Calculated properties

We ran r2SCAN-L on L10 AuPd in P4/mmm, tetragonal and found that its density of electronic states g(E) within roughly 0.4 eV on either side of the Fermi level is 0.804 states/eV per atom, its unscreened plasma energy averaged over polarisation directions is 6.261 eV, its ħω_p,ab is 6.251 eV, its ωp ∥ c is 6.282 eV, its direction-averaged resistivity scaling figure of merit (ρ0λ) is 9.257 10⁻¹⁶ Ω m² and its (ρλ)_ab is 9.271 10⁻¹⁶ Ω m².
When Ti2TaGe3 in Pmmm is calculated with HSE, the V/N is 15.9 Å^3/atom.
We ran GGA-PBEsol on PtAg2CuAl4 in P3m1, trigonal and found that its density of electronic states g(E) within roughly 0.2 eV on either side of the Fermi level is 0.184 states/eV per atom.
We ran GGA-PBEsol on In4GaBAs6 in C222, orthorhombic and found that its enthalpy of formation is -0.07 eV per atom.
When Cs5H3F2 in C2/m is calculated with PET-MAD-S 1.6 (machine-learned potential), the V/N is 29.7 Å^3/atom.
We ran SevenNet-0 (machine-learned potential) on IrCu2 in C2/m, monoclinic and found that its V/N is 12.9 Å^3/atom.
We ran DD-r2SCANH on Al3PSb2 in Imm2, orthorhombic (+4.5% isotropic strain within the (001) plane) and found that its calculated E_gap is 1.34 eV.
When AgAlSe2 in P3m1 (-1.5% uniaxial strain along [1-100]) is calculated with GGA-PBEsol, the V/N is 20.7 Å^3/atom. As measured, unstrained AgAlSe2 (I-42d) has a volume of 23.83 Å³/atom (diffraction).
We ran GGA-PBEsol on Ba2CuO2F in R-3m, rhombohedral (remark: doubtful) and found that its me* is 1.25 m_0.
We ran HSE on Ta2NbGa2 in P4/mbm, tetragonal and found that its V/N is 16.5 Å^3/atom.
When LiCa2AsO in P4/mmm, tetragonal is calculated with MACE-MPA-0 (machine-learned potential), the elastic modulus C44 is 45.33 GPa, the Poisson's ratio (Hill) is 0.206, the vL (polycrystal) is 6.098 km/s, the polycrystalline shear wave velocity is 3.711 km/s and the ΘD (elastic) is 463.5 K.
We ran HSE on PdTe5 in P2/m (+1.8% shear strain between [100] and [010]) and found that its calculated E_gap is 0.00 eV.
When Ta10MoW in P-1 is calculated with EAM (force field), the polycrystalline shear wave velocity is 2.140 km/s and the ΘD (elastic) is 275.0 K.
We ran OFR2 on Sr4IrRu in P4/mmm, tetragonal and found that its calculated E_gap is 0.00 eV.
We ran LAK on InSnSb in P3m1 (-1.5% uniaxial strain along [0001]) and found that its V/N is 33.4 Å^3/atom.
We ran SOGGA11 on RhPdAs in P4/nmm, tetragonal and found that its elastic modulus C33 is 275.9 GPa, its elastic modulus C44 is 28.27 GPa, its Poisson's ratio (Hill) is 0.360, its vL (polycrystal) is 4.606 km/s, its polycrystalline shear wave velocity is 2.152 km/s and its ΘD (elastic) is 286.9 K.
We ran GGA-PBEsol on YWB4 in P6/mmm and found that its density of electronic states g(E) within roughly 0.2 eV on either side of the Fermi level is 0.268 states/eV per atom, its shear modulus (VRH average) is 206.0 GPa, its polycrystalline Young's modulus (Hill) is 483.5 GPa, its elastic modulus C11 is 529.7 GPa, its elastic modulus C12 is 80.39 GPa and its elastic modulus C13 is 145.5 GPa.
When TaNb2C3 in P-6m2, hexagonal is calculated with GGA-PBEsol, the elastic modulus C33 is 737.1 GPa, the elastic modulus C44 is 58.39 GPa, the Poisson's ratio (Hill) is 0.324, the vL (polycrystal) is 6.775 km/s, the polycrystalline shear wave velocity is 3.458 km/s and the ΘD (elastic) is 513.6 K.
When TaW2Ti in Pm is calculated with PET-OMAD-S (machine-learned potential), the V/N is 16.1 Å^3/atom.
When Ga3AlAs2Sb2 in R3m (-1% uniaxial strain along [1-100]) is calculated with GAM, the V/N is 27.9 Å^3/atom.
We ran rVV10 on Sn2In2Te5 in P-3m1 and found that its elastic modulus C33 is 42.79 GPa, its elastic modulus C44 is 3.92 GPa and its Poisson's ratio (Hill) is 0.401.
We ran EAM (force field) on Ag5Pb in R32 and found that its frequency of the lowest Γ-point optical mode (negative values denote imaginary frequencies) is 45.28 cm^-1.
When Ta3Si in Pm-3m, cubic is calculated with PET-OMat-S (machine-learned potential), the enthalpy of formation is -0.15 eV per atom. As measured, Ta3Si (P42/n) has a formation enthalpy of -0.4 eV/atom (298 K).
We ran PET-OMat-S (machine-learned potential) on LaAg3Au in Imm2, orthorhombic and found that its highest Gamma-point phonon wavenumber of the calculated cell is 180.3 cm^-1.